DFT results

| Formula | Symmetry | Case | experimental value | Functional | Remark | Result |
|---|---|---|---|---|---|---|
| Sc2O3 | R-3 | NM calculation | Sc2O3 (cubic, Ia-3): formation enthalpy = -1908 kJ/mol (298 K) | r2SCAN+U | - | formation energy -3.92 eV per atom |
| Cu5GaO3S | Pc | NM calculation | - | r2SCAN+rVV10 | - | theoretical least direct gap 0.39 eV |
| HfMnP | Pnma | - | - | revTPSS | - | formation energy -1.11 eV per atom |
| Zr3TaTc4C4 | P2 | - | - | a learned potential, on a structure that the potential relaxed and DFT didn't | - | volume by a learned potential, on a structure that it relaxed and DFT didn't 13.07 Å³ per atom; formation energy by a learned potential, on a structure that it relaxed and DFT didn't -0.590 eV per atom; energy above rivals by a learned potential, on a structure that it relaxed and DFT didn't 75 meV per atom |
| Mg2Fe2Se5 | C2/m | - | - | r2SCAN+rVV10 | - | density 4.84 g/cm³; energy above competing phases 77 meV/atom; cohesive energy 3.78 eV/atom; states at Fermi level 0.06 per eV per atom |
| NbO2F | C2/c | - | NbO2F (Pm-3m): density = 4 g/cm³ | r2SCAN meta-GGA | - | density 4.39 g/cm³; cohesive energy 6.28 eV/atom |
| Cu2O(NO3)F | Fdd2 | element: Cu | - | r2SCAN+U+V | - | mean U by linear response in r2SCAN 6.87 eV; mean V to the ligands by linear response in r2SCAN 0.92 eV |
| PbSn6GeS8 | Pm | - | - | r2SCAN+rVV10 | - | density 5.31 g/cm³; energy above competing phases 15 meV/atom; cohesive energy 3.79 eV/atom |
| SrRuO5 | P2_1/c | - | - | r2SCAN meta-GGA | - | volume 15.2 Å³ per atom |
| Tl2WO6 | P2/c | - | - | r2SCAN meta-GGA | - | theoretical band gap 1.57 eV |
| Cu8Mg3O16 | P-4 | - | - | r2SCAN meta-GGA | - | volume 10.2 Å³ per atom |
| Be4Si2O7(OH)2 | Cmc21 | - | density = 2599 kg/m³ (bertrandite, 293 K) | r2SCAN meta-GGA | - | density 2.62 g/cm³; energy above competing phases -7 meV/atom; cohesive energy 5.87 eV/atom |
| ScNi4Si3 | Cmc2_1 | - | - | r2SCAN meta-GGA | - | density 5.95 g/cm³; energy above competing phases 68 meV/atom; cohesive energy 5.23 eV/atom; states at Fermi level 0.62 per eV per atom |
| Ti2O3 | Pbcn | - | - | r2SCAN+U | - | lead of the best altermagnetic order over the best other -6.7 meV per magnetic atom |
| Li2IrTeSe5 | P-1 | - | - | r2SCAN meta-GGA | - | volume 22.5 Å³ per atom |
| CsCe2Cl6 | C2 | - | - | r2SCAN+U | the magnetic order is undecided | largest atomic moment 1.34 μB; magnetisation 0.11 T; lead of parallel spins over the best other order 0.0 meV per magnetic atom |
| PdGa2Se4 | I4/m | - | - | r2SCAN+rVV10 | - | density 5.70 g/cm³; energy above competing phases 17 meV/atom; cohesive energy 3.63 eV/atom |
| cherepanovite (RhAs) | - | - | volume = 15.09 Å³/atom (diffraction) | r2SCAN+rVV10 | - | volume 15.4 Å³ per atom |
| Co2FeRuS5 | C2/m | - | - | r2SCAN+rVV10 | - | volume 16.5 Å³ per atom |
| MnAlZrO5 | Pbam | - | - | r2SCAN+U | - | density 5.22 g/cm³; energy above competing phases 98 meV/atom |
| MnFeF5 | Pmma | - | - | r2SCAN+U | - | shear modulus 34 GPa; Young's modulus 91 GPa |
| Zr2TiO6 | P2_12_12_1 | - | - | r2SCAN meta-GGA | - | volume 11.8 Å³ per atom |
| Ti2MoAs5 | C2/m | - | - | PET-MAD, harmonic, on a structure that the potential relaxed and DFT didn't | - | lowest optical phonon at Γ (negative if imaginary) by a learned potential 67 cm⁻¹; highest phonon at Γ without the LO shift by a learned potential 303 cm⁻¹; lowest phonon among the waves that double the cell (negative if imaginary) by a learned potential 31 cm⁻¹; most imaginary phonon (negative, or 0 if there is none) by a learned potential 0 cm⁻¹; top of the phonon spectrum by a learned potential 303 cm⁻¹; mean phonon frequency by a learned potential 180 cm⁻¹ |
| BaIrP | P2_13 | - | - | r2SCAN meta-GGA | - | density 8.72 g/cm³; energy above competing phases 19 meV/atom; cohesive energy 5.26 eV/atom; states at Fermi level 0.28 per eV per atom |